Computed values

formula & space group & functional & result & experiment \\
\hline
Hf4Zr2C5N & Pm & PBEsol & crystal density 10.96 g cm⁻³; average distance from each atom to its closest neighbor 2.291 Å; length of lattice vector a 5.647 Å; unit cell dimension b 3.260 Å; unit-cell edge length c 7.985 Å; lattice angle β of the conventional cell 90.04 ° & - \\
La3LuO4Cl4 & I4mm & PBE & crystal density 5.752 g cm⁻³; average distance from each atom to its closest neighbor 2.574 Å; length of lattice vector a 5.745 Å; unit-cell edge length c 13.95 Å; average nearest-neighbor distance around La (CN = 4) 2.397 Å; average nearest-neighbor distance around Lu (CN = 4) 2.216 Å & - \\
Nb3Se2S4 & P1 & PBE+D3(BJ) & crystal density 5.375 g cm⁻³; average distance from each atom to its closest neighbor 2.490 Å; length of lattice vector a 5.780 Å; unit cell dimension b 5.783 Å; unit-cell edge length c 6.300 Å; average nearest-neighbor distance around Se (CN = 3) 2.598 Å & - \\
monoclinic Sc$_{2}$Ti$_{2}$O$_{7}$ & C2/m, no. 12 & LDA & crystal density 3.549 g cm⁻³; average distance from each atom to its closest neighbor 1.859 Å; length of lattice vector a 6.296 Å; unit cell dimension b 8.772 Å; unit-cell edge length c 5.121 Å; lattice angle β of the conventional cell 100.0 ° & - \\
rhombohedral Sc$_{4}$Zr$_{3}$O$_{12}$ & R-3, no. 148 & PBE & crystal density 4.601 g cm⁻³; average distance from each atom to its closest neighbor 2.076 Å; length of lattice vector a 5.388 Å; unit-cell edge length c 27.79 Å; average nearest-neighbor distance around Zr (CN = 6) 2.123 Å & a = 9.37, c = 8.71 Å (X-ray diffraction) \\
tetragonal Sr$_{2}$ZrRuO$_{6}$ & I4/m, no. 87 & PBEsol & crystal density 6.002 g cm⁻³; average distance from each atom to its closest neighbor 2.111 Å; length of lattice vector a 5.636 Å; unit-cell edge length c 8.075 Å; average nearest-neighbor distance around Ru (CN = 6) 1.972 Å; average nearest-neighbor distance around Zr (CN = 6) 2.065 Å & - \\
monoclinic SnGe$_{2}$CSi$_{8}$ & Cm, no. 8 & PBE & crystal density 3.461 g cm⁻³; average distance from each atom to its closest neighbor 2.251 Å; length of lattice vector a 19.89 Å; unit cell dimension b 3.797 Å; unit-cell edge length c 6.359 Å; lattice angle β of the conventional cell 90.30 ° & - \\
monoclinic Cs$_{5}$AgSeS$_{2}$ & Cm, no. 8 & PBE & crystal density 3.809 g cm⁻³; average distance from each atom to its closest neighbor 3.086 Å; length of lattice vector a 9.087 Å; unit cell dimension b 16.75 Å; unit-cell edge length c 5.246 Å; lattice angle β of the conventional cell 90.71 ° & - \\
monoclinic In$_{2}$GaAl$_{2}$N$_{5}$ & Cm, no. 8 & PBEsol & crystal density 5.648 g cm⁻³; average distance from each atom to its closest neighbor 1.945 Å; length of lattice vector a 10.93 Å; unit cell dimension b 3.264 Å; unit-cell edge length c 8.037 Å; lattice angle β of the conventional cell 119.8 ° & - \\
orthorhombic Mg & Cmcm, no. 63 & PBEsol & crystal density 1.794 g cm⁻³; average distance from each atom to its closest neighbor 3.163 Å; average nearest-neighbor distance around Mg (CN = 12) 3.169 Å & Mg (hcp, P63/mmc): density 1.7 g/cm³ (293 K) \\
monoclinic PbSi$_{3}$Sn$_{4}$ & Cm, no. 8 & PBEsol & crystal density 5.403 g cm⁻³; average distance from each atom to its closest neighbor 2.631 Å; length of lattice vector a 14.48 Å; unit cell dimension b 4.364 Å; unit-cell edge length c 7.565 Å; lattice angle β of the conventional cell 99.90 ° & - \\
hexagonal TaNb$_{2}$V$_{3}$N$_{6}$ & P-6, no. 174 & PBEsol & crystal density 8.099 g cm⁻³; average distance from each atom to its closest neighbor 1.970 Å; length of lattice vector a 5.039 Å; unit-cell edge length c 5.628 Å; average nearest-neighbor distance around Ta (CN = 6) 2.147 Å; average nearest-neighbor distance around Nb (CN = 6) 2.118 Å & - \\
CuPt3Al12 & Im-3m & PBE & crystal density 6.649 g cm⁻³; average distance from each atom to its closest neighbor 2.757 Å; length of lattice vector a 7.861 Å; average nearest-neighbor distance around Cu (CN = 12) 2.751 Å; average nearest-neighbor distance around Pt (CN = 12) 2.789 Å & - \\
cubic ordered InSb$_{0.25}$P$_{0.75}$ & P-43m, no. 215 & PBE & crystal density 4.857 g cm⁻³; average distance from each atom to its closest neighbor 2.636 Å; length of lattice vector a 6.131 Å; average nearest-neighbor distance around Sb (CN = 4) 2.782 Å; average nearest-neighbor distance around P (CN = 4) 2.615 Å & - \\
hexagonal ordered GaTe$_{0.5}$S$_{0.5}$ & P-6m2, no. 187 & PBE+D3(BJ) & crystal density 4.858 g cm⁻³; average distance from each atom to its closest neighbor 2.479 Å; length of lattice vector a 3.857 Å; unit-cell edge length c 15.87 Å; average nearest-neighbor distance around Te (CN = 3) 2.623 Å & - \\
monoclinic Al$_{3}$InGa$_{2}$P$_{3}$As$_{3}$ & Cm, no. 8 & PBEsol & crystal density 4.055 g cm⁻³; average distance from each atom to its closest neighbor 2.399 Å; length of lattice vector a 6.896 Å; unit cell dimension b 11.95 Å; unit-cell edge length c 6.883 Å; lattice angle β of the conventional cell 109.5 ° & - \\
monoclinic YAl$_{5}$N$_{6}$ & P2/m, no. 10 & PBEsol & crystal density 4.537 g cm⁻³; average distance from each atom to its closest neighbor 2.038 Å; length of lattice vector a 5.172 Å; unit cell dimension b 2.983 Å; unit-cell edge length c 7.305 Å; lattice angle β of the conventional cell 90.15 ° & - \\
rhombohedral Sc$_{3}$AlGa$_{4}$O$_{12}$ & R3, no. 146 & PBEsol & crystal density 5.120 g cm⁻³; average distance from each atom to its closest neighbor 1.945 Å; length of lattice vector a 5.102 Å; unit-cell edge length c 27.30 Å; average nearest-neighbor distance around Al (CN = 6) 1.960 Å; average nearest-neighbor distance around Sc (CN = 6) 2.108 Å & - \\
hexagonal K$_{5}$AuP$_{2}$ & P6$_{3}$/mmc, no. 194 & PBEsol & crystal density 2.990 g cm⁻³; average distance from each atom to its closest neighbor 2.906 Å; length of lattice vector a 5.597 Å; unit-cell edge length c 18.60 Å; mean nearest-neighbor distance d$_{NN}$(P) 2.386 Å & a = 5.636 Å (single crystal, single-crystal X-ray diffraction) \\
rhombohedral Al$_{3}$BiO$_{6}$ & R3, no. 146 & PBEsol & crystal density 6.406 g cm⁻³; average distance from each atom to its closest neighbor 1.926 Å; length of lattice vector a 5.088 Å; unit-cell edge length c 13.38 Å; average nearest-neighbor distance around Al (CN = 6) 1.946 Å & - \\
cubic GaBAl$_{6}$N$_{8}$ & F-43m, no. 216 & PBEsol & crystal density 3.679 g cm⁻³; average distance from each atom to its closest neighbor 1.806 Å; length of lattice vector a 8.618 Å; average nearest-neighbor distance around Ga (CN = 4) 1.901 Å; average nearest-neighbor distance around B (CN = 4) 1.706 Å & - \\
tetragonal Pb$_{3}$SnTe$_{3}$S & P4/mmm, no. 123 & PBE & crystal density 7.237 g cm⁻³; average distance from each atom to its closest neighbor 3.103 Å; length of lattice vector a 4.550 Å; unit-cell edge length c 12.80 Å; average nearest-neighbor distance around S (CN = 6) 3.142 Å; average nearest-neighbor distance around Te (CN = 6) 3.236 Å & - \\
cubic Pd$_{3}$Au & Fm-3m, no. 225 & PBE & crystal density 13.36 g cm⁻³; average distance from each atom to its closest neighbor 2.752 Å; length of lattice vector a 6.355 Å; average nearest-neighbor distance around Au (CN = 8) 2.752 Å; average nearest-neighbor distance around Pd (CN = 8) 2.752 Å & - \\
Li3Ag & Fm-3m & PBEsol & crystal density 3.259 g cm⁻³; average distance from each atom to its closest neighbor 2.772 Å; length of lattice vector a 6.401 Å; average nearest-neighbor distance around Li (CN = 8) 2.772 Å; average nearest-neighbor distance around Ag (CN = 8) 2.772 Å & a = 6.515 Å (X-ray powder diffraction) \\